According to vdW-DF3-opt2, a free-standing 2D crystal of TaPdTe2 (tantalum palladium telluride) [No. 14] (1 monolayer) (remark: doubtful: it includes the strain energy of another functional's geometry) has a formation enthalpy of -0.22 eV/atom.

At the DFT-LDA level, a free-standing 2D crystal of MnSnSe4 (manganese tin selenide) [No. 12] (1 monolayer) shows a formation enthalpy of -0.27 eV/atom.

At the HSE level, Cd2Pb4S3Se3 [No. 12] (remark: doubtful: it includes the strain energy of another functional's geometry) shows a formation enthalpy of -0.58 eV/atom.

According to PET-OMat-S (machine-learned potential), Mg4VN4 (magnesium vanadium nitride) [No. 215] has a formation enthalpy of -0.39 eV/atom.

According to r²SCAN, HfZrMo4O16 (hafnium zirconium molybdenum oxide) [No. 6] has a formation enthalpy of -2.60 eV/atom.

At the HSE level, Ta3MoIr8Co4 intermetallic [No. 8] shows a formation enthalpy of -0.35 eV/atom.

According to HSE, Nb2IrPdSi2 (niobium iridium palladium silicide) [No. 26] (remark: doubtful: it includes the strain energy of another functional's geometry) has a formation enthalpy of -0.91 eV/atom.

At the r²SCAN level, HfTa5W6 [Immm] shows a formation enthalpy of -0.04 eV/atom.

According to GGA-PBEsol, Ru2CaCP [No. 63] has a formation enthalpy of -0.52 eV/atom.

At the rev-vdW-DF2 level, Sc5Co4Ga intermetallic [No. 123] (remark: doubtful: it includes the strain energy of another functional's geometry) shows a formation enthalpy of -0.45 eV/atom.

According to MACE-MPA-0 (machine-learned potential), Lu4Te3S2O2 [C2] has a formation enthalpy of -2.05 eV/atom.

At the HSE level, BaAg2Sb2 [P4/nmm] (remark: doubtful: it includes the strain energy of another functional's geometry) shows a formation enthalpy of -0.59 eV/atom.

According to PET-OMAD-S (machine-learned potential), AuSn intermetallic [No. 62] has a formation enthalpy of -0.18 eV/atom. When AuSn (P63/mmc) is measured, the formation enthalpy is -30.5 kJ/mol (at 273 K, by metal solution calorimetry).

According to r2SCAN+rVV10, Pb2CdBa3Sr2Te8 [No. 12] (remark: doubtful: it includes the strain energy of another functional's geometry) has a formation enthalpy of -1.41 eV/atom.

According to SevenNet-0 (machine-learned potential), Ni5CrC2N2 [No. 8] (remark: doubtful: it relaxed to a cell whose proportions differ from the given one's by over 8%) has a formation enthalpy of 0.15 eV/atom.

According to GGA-PBEsol, Sc6Sn2Si (scandium tin silicide) [No. 189] has a formation enthalpy of -0.65 eV/atom.

At the vdW-DF-C09 level, Mg2GeO4 (magnesium orthogermanate) [No. 227] shows a formation enthalpy of -2.52 eV/atom.

According to optPBE-vdW, Co2Ag2Cu3 [C2/m] (remark: doubtful: it includes the strain energy of another functional's geometry) has a formation enthalpy of 0.24 eV/atom.

At the GGA-PBEsol level, Ga5In3NAs7 [No. 1] shows a formation enthalpy of -0.07 eV/atom.

According to HSE, Hf3Ti2In intermetallic [No. 65] (remark: doubtful: it includes the strain energy of another functional's geometry) has a formation enthalpy of -0.05 eV/atom.

According to HSE, ScWCr4 [F-43m] has a formation enthalpy of 0.80 eV/atom.

At the DFT-LDA level, tetragonal yttrium digermanate (remark: doubtful: it includes the strain energy of another functional's geometry) shows a formation enthalpy of -2.95 eV/atom.

At the r2SCAN+SOC level, RuSnSe (ruthenium tin selenide) [No. 14] (remark: doubtful: it includes the strain energy of another functional's geometry) shows a formation enthalpy of -0.26 eV/atom.

At the r²SCAN level, LaIrNi2 intermetallic [No. 160] shows a formation enthalpy of -0.38 eV/atom.